Crystal & Space group & Case & experimental value & Method & Remark & Result \\
\hline
CTi & P6$_3$/mmc, no. 194 & pressurized to 6 GPa & CTi (Fm-3m) at ambient pressure: volume 10.13 Å³/atom (diffraction) & DFT (r2SCAN) & - & volume 10.5 Å³ per atom \\
TiMn2Se6 & P-3m1 & at 1 GPa & - & r²SCAN+rVV10 & - & lattice parameter a 3.547 Å; lattice parameter c 17.18 Å; ρ$_{calc}$ 5.600 g cm⁻³; ⟨d$_{NN}$⟩ 2.500 Å; smallest first-neighbour distance of titanium 2.549 Å; largest Ti–ligand distance in the first coordination shell 2.549 Å \\
FePdTi2 & P4/mmm & - & - & DFT-PBEsol & - & magnetic moment 0.10 μB/atom \\
Mn & Im-3m & at 10 GPa & - & DFT (LDA) & doubtful & magnetic moment 0.29 μB/atom \\
Bi$_2$S$_3$ & P31c, no. 159 & (0001) biaxial strain, ε = +1.6% & unstrained Bi2S3 (Pnma): volume 24.91 Å³/atom (diffraction) & PET-OMAD-S (machine-learned potential) & - & volume 25.6 Å³ per atom \\
BGa$_3$N$_2$P$_2$ & P3m1, no. 156 & pressurized to 3 GPa & - & DFT (r2SCAN) & - & lattice parameter a 3.370 Å; lattice parameter c 11.27 Å; ρ$_{calc}$ 4.645 g cm⁻³; ⟨d$_{NN}$⟩ 1.973 Å; smallest first-neighbour distance of boron 1.917 Å; largest B–ligand distance in the first coordination shell 2.003 Å \\
AlIn$_2$N$_2$P & P3m1, no. 156 & - & - & DFT (r2SCAN) & - & volume 16.8 Å³ per atom \\
Cr6N & P-31m & - & - & DFT-PBEsol & - & volume 10.5 Å³ per atom \\